First-principles data

TaN (space group P6<sub>3</sub>/mmc), (10-10) slab, 5.0 Å slab / DFT-PBEsol / mean NN distance: 2.123 Å / slab thickness between the outermost nuclei: 3.779 Å / separation of the closest pair of atoms: 2.108 Å
RuAs<sub>4</sub> (space group P2<sub>1</sub>/c), (010) slab, 10.2 Å slab / DFT-PBE / γ<sub>surf</sub>: 1.09 J/m^2
Si<sub>3</sub>CGe<sub>2</sub> (space group I-4m2), (100) slab, 9.1 Å slab / DFT-PBE / density of electronic states g(E) within roughly 0.2 eV on either side of the Fermi level: 0.257 states/eV per atom
SnSSe, isolated sheet / DFT-HSE06 (remark: doubtful) / ionization potential (IP): 6.62 eV
AgAlSSe (space group Cc) / PW91 (remark: doubtful: it includes the strain energy of another functional's geometry) / formation enthalpy: -0.72 eV atom⁻¹
β-MoB<sub>2</sub> (space group R-3m), neutral nitrogen interstitial (N<sub>i</sub>), Mo-rich limit, 24-atom supercell / DFT-r2SCAN / formation enthalpy: 3.15 eV
SnPb<sub>3</sub>Te<sub>4</sub> (space group Pm-3m) / DFT-PBEsol / unit-cell parameter a: 6.389 Å
BaNi<sub>2</sub>As<sub>2</sub> (space group C2/m), (001) slab, 3.9 Å slab / DFT-PBE / density of electronic states g(E) within roughly 0.2 eV on either side of the Fermi level: 0.552 states/eV per atom
BP, neutral missing phosphorus atom (VP) in a sheet, P-rich limit, 32-atom supercell / DFT (LDA) (remark: doubtful: it includes the strain energy of another functional's geometry) / formation enthalpy: 6.58 eV
wurtzite InP (space group P6<sub>3</sub>mc), (10-10) slab, 3.6 Å slab / DFT-PBE / computed energy gap: 1.68 eV [experiment: InP (P63mc): band gap 1.42 eV (nanostructure, 300 K, photoluminescence)]
CuCrS<sub>2</sub> (space group R3m), neutral antisite copper on the chromium sublattice (CuCr), 28-atom cell, chemical potentials of the pure elements / DFT-PBEsol / formation enthalpy: 1.34 eV
A15 Nb<sub>3</sub>Ga, neutral missing gallium atom (VGa), 32-atom supercell / r2SCAN+SOC / density of electronic states g(E) within roughly 0.4 eV on either side of the Fermi level: 1.182 states/eV per atom
SnPtSSe<sub>3</sub> (space group P3m1) / PBE+D3(BJ) / unit-cell parameter a: 3.770 Å / c: 10.67 Å
WP (space group P-6m2), neutral antisite phosphorus on the tungsten sublattice (PW), 36-atom supercell / DFT-PBEsol / density of electronic states g(E) within roughly 0.4 eV on either side of the Fermi level: 0.413 states/eV per atom
CuPt-ordered GaAlAs<sub>2</sub> / PET-OMat-S (machine-learned potential) / formation enthalpy: -0.41 eV atom⁻¹
Cd4SSe3 (space group Cm) / DFT-HSE06 / computed lowest direct bandgap: 1.707 eV